Benchmark for BaCr2O7 (C2/c)

Volume: calculated: r2SCAN+U 16.04 Å³/atom; r2SCAN 16.04 Å³/atom | measured: 16.02 Å³/atom (diffraction)